compound; symmetry; system; method; remark; highest phonon wavenumber at q = 0 (without LO–TO splitting) [cm-1]; experiment
Hf1 N2 W1; P-6; -; PET-OMat-S (machine-learned potential); without LO-TO splitting; 676; -
In3GaSe4; Cm; +1.2% uniaxial strain along [010]; PET-OMat-S+D3(BJ) (machine-learned potential); without LO-TO splitting; 248; -
Ga1 In4 Sb5; Imm2; -; PET-OMAD-S (machine-learned potential); without LO-TO splitting; 197; -
Fe2 Ni3 Pd2 Ru1; Pmm2; -; PET-OMat-S (machine-learned potential); without LO-TO splitting; 251; -
Mg1 O2 Zn1; P-6m2; -; rigid-ion Morse (force field); without LO-TO splitting; 632; -
Ni1 Si1 Ti1; F-43m; -; DFT-LDA; without LO-TO splitting; 352; -
Al1 Ga3 N4; Cmmm; -; r2SCAN meta-GGA; without LO-TO splitting; 698; -
ZB indium arsenide; -; -; r²SCAN+D4; without LO-TO splitting; 213; highest zone-centre phonon 216.3 cm⁻¹ (Raman line scan)
Hf1 Ni1 Si1; F-43m; at 8 GPa; DFT (PBE); without LO-TO splitting; 323; -
gallium(II) sulfide; -; 2D sheet, isotropic in-plane strain of -1.2%; PET-OMat-S (machine-learned potential); without LO-TO splitting; 352; -
O5 Sn1 W1; I4mm; -; DFT (PBEsol); without LO-TO splitting; 1017; -
Al1 Ga1 P2; P3m1; +1.5% uniaxial deformation along [11-20]; DFT (PBE); without LO-TO splitting; 433; -